Calculated properties

| formula | space group | system | theory | result | experimental value |
|---|---|---|---|---|---|
| hexagonal tantalum disilicide | - | under 10 GPa pressure | MS-PBEl | average volume per atom 13.7 Å^3/atom | TaSi2 (P6422) at ambient pressure: volume = 14.47 Å³/atom (diffraction) |
| β-magnesium silicide | - | +3% (110) biaxial strain, out-of-plane dimension fixed | r2SCAN0 | calculated E_gap 1.24 eV | unstrained Mg2Si (Fm-3m): band gap = 0.77 eV (extrapolated to 0 K) |
| YInGa2N4 | I-4 | - | GW (G₀W₀@HSE06) | calculated E_gap 2.56 eV | - |
| LuAl2Ga2N5 | R3m | - | DFT-HSE06 | calculated smallest direct gap 3.380 eV | - |